Simulation summary

- triclinic PdCr2O4 (P-1, No. 2): r²SCAN total magnetic moment per atom 0.00 μB per atom
- KMo2F7 (Fm-3m), element: Mo: r²SCAN+U+V average Hubbard interaction ⟨U⟩ by the linear-response (LR) method at the r2SCAN level 4.12 eV, mean linear-response V (metal–ligand, r2SCAN) 1.39 eV
- Ba2InNbO6 (Fm-3m): DD-r²SCANH with spin-orbit coupling DD-r2SCANH minimum direct gap minus fundamental gap 0.06 eV
- monoclinic CaVSi2O6 (C2/c, No. 15): r²SCAN density 3.59 g cm⁻³, energy relative to the most stable decomposition products 9 meV/atom, cohesive energy E_c 6.32 eV per atom
- monoclinic Na2AgCuF6 (P21/c, No. 14): r²SCAN average volume per atom 12.6 Å^3/atom
- tetragonal MgFe4Ge2 (P42/mnm, No. 136): PBE calculated band-gap energy 0.00 eV
- triclinic Li2Mn3Si2O8 (P1, No. 1): PBE average volume per atom 12.3 Å^3/atom
- cubic NaMgN (P213, No. 198): HSE06 calculated band-gap energy 1.27 eV
- monoclinic Al2Se3 (aluminium selenide) (Cc, No. 9): HSEsol calculated direct band gap 3.10 eV, density 3.97 g cm⁻³; vs measured: Al2Se3 (defect wurtzite, P63mc): density = 3.91 g/cm³; Al2Se3 (wurtzite, P63mc): band gap = 3.1 eV (298 K)
- tetragonal KPd4B4 (I4/m, No. 87): PBE average volume per atom 13.9 Å^3/atom
- monoclinic LiBeBO3 (P21, No. 4): r²SCAN ΔE_f -2.65 eV per atom
- wurtzite magnesium selenide: r²SCANh average volume per atom 26.2 Å^3/atom
- cubic NaBa2IrO6 (Fm-3m, No. 225): r²SCAN density 6.86 g cm⁻³, energy relative to the most stable decomposition products -73 meV/atom, cohesive energy E_c 4.91 eV per atom, total density of states (TDOS) at E_F 0.58 per eV per atom
- Mg4SiTe6 (Cc): r²SCANh total magnetic moment per atom 0.00 μB per atom
- triclinic Fe2OCl4 (P-1, No. 2): r²SCAN+U+rVV10 ΔE_f -1.11 eV per atom
- ZnCoSe2 (I-42d), transition: Néel: r²SCAN linear response, mean field T_N^MFA (linear response) 393 K
- orthorhombic K3VO4 (tripotassium vanadate) (Pmn21, No. 31): r²SCAN ΔE_f -2.36 eV per atom
- tetragonal LiGaSe2 (lithium selenogallate) (I-42d, No. 122): HSE06 ΔE_f -1.05 eV per atom
- cubic VMn2Zn (Fm-3m, No. 225): r²SCAN ΔE_f -0.18 eV per atom
- rhombohedral Eu3(PO4)2 (europium(II) orthophosphate) (R-3m, No. 166): r²SCAN+U, with Eu²⁺ and U = 5 eV position of the lowest unoccupied 4f level (r2SCAN+U) 13.1 eV, r2SCAN+U energy of the highest occupied 4f state 2.7 eV
- orthorhombic LiMgP (Pnma, No. 62): r²SCANh calculated band-gap energy 2.36 eV; vs measured: LiMgP (cubic MgAgAs type (C1b, half-Heusler), F-43m): band gap = 2.3 eV (powder, 300 K, UV-Vis diffuse reflectance)
- BaLaFe8 (P-3m1): r²SCAN (remark: the magnetic order is undecided) maximum magnetic moment on an individual atom 2.90 μB, saturation magnetization 0.00 T, unsigned degree of spin polarisation at E_F 0.0 %, magnetic energy difference ΔE = E_other − E_FM (lowest-energy other order) -2 meV per magnetic atom
- Sr3Cr2W2O12 (Pn-3m): r²SCAN+U density 6.56 g cm⁻³, energy relative to the most stable decomposition products 42 meV/atom
- orthorhombic CaC2O4F2 (Fdd2, No. 43): PBE density 2.06 g cm⁻³, cohesive energy E_c 5.69 eV per atom
- BaPr2Sc2O7 (P42/mnm): G0W0 from r²SCAN (remark: 4f levels left out) minimum direct gap from r²SCAN-based G₀W₀ 6.04 eV, direct QP gap minus fundamental QP gap (G_0W_0 from r2SCAN) 0.10 eV
- Rh3Ga (Pmmn): PBE total magnetic moment per atom 0.00 μB per atom
- tetragonal Li2ZnGeO4 (lithium zinc orthogermanate) (I-42m, No. 121): HSE06 total magnetic moment per atom 0.00 μB per atom
- Cs2CuCo(CN)6 (Fm-3m): r²SCAN+rVV10 shear modulus 4 GPa, modulus of elasticity 12 GPa
- monoclinic Cr2(CN2)3 (chromium(III) carbodiimide) (C2/m, No. 12): r²SCAN+rVV10 density 3.11 g cm⁻³, energy relative to the most stable decomposition products 79 meV/atom, cohesive energy E_c 5.68 eV per atom
- monoclinic AgMnVO4 (Pc, No. 7): r²SCAN calculated direct band gap 1.98 eV
- monoclinic Tl2Si2Te5 (C2/c, No. 15): r²SCAN+rVV10 total magnetic moment per atom 0.00 μB per atom
- tetragonal SrTi2Ge2 (I4/mmm, No. 139): r²SCAN maximum magnetic moment on an individual atom 0.70 μB, saturation magnetization 0.00 T, unsigned degree of spin polarisation at E_F 0.0 %, magnetic energy difference ΔE = E_other − E_FM (lowest-energy other order) -5 meV per magnetic atom